## zinc-blende GaSb (F-43m)
PET-OMat-S (machine-learned potential) results
longitudinal sound velocity v$_l$ (polycrystalline): 4.034 km/s
shear sound speed (polycrystalline): 2.393 km/s
Θ$_D$ (elastic): 253.9 K
experiment: longitudinal speed of sound = 4.26 km/s (298 K), transverse speed of sound = 2.52 km/s, Debye temperature = 269 K

## Li, (110) film, about 11 Å thick, with Sc for the outermost Li
DFT (PBE) results
electron work function: 3.10 eV

## SrCaPCl (110) (No. 123), film 12.1 angstroms in thickness
PBEsol+D3(BJ) results
remark: doubtful: it includes the strain energy of another functional's geometry
surface energy σ: 0.56 J/m^2

## V$_2$TaNbO$_8$ (No. 21)
vdW-DF-cx results
remark: doubtful: it includes the strain energy of another functional's geometry
ΔH$_{mix}$ relative to VNbO$_4$ (I$\bar{4}$m2) and VTaO$_4$ (I$\bar{4}$m2): 1.383 meV atom⁻¹

## silica, (001)-cut slab, ≈9-Å-thick layer
HSEsol results
electron affinity χ: 4.21 eV

## A15 trimolybdenum silicide (No. 223), Bi atom occupying a Si lattice site, substituted fraction x = 1/8
DFT (PBE) results
mean density of states in a window of roughly ±0.4 eV centred on E$_F$: 0.521 states/eV per atom

## covellite CuS (P63/mmc)
PET-MAD-S 1.6 (machine-learned potential) results
cell volume per atom: 16.8 Å3/atom
experiment: volume = 16.96 Å³/atom (295 K, diffraction)

## SnPt2S3Se3 (P3m1), neutral Pt vacancy (next to 6 S), 36-atom cell, from the pure elements
MACE-MPA-0+D3(BJ) (machine-learned potential) results
energy of formation: 3.54 eV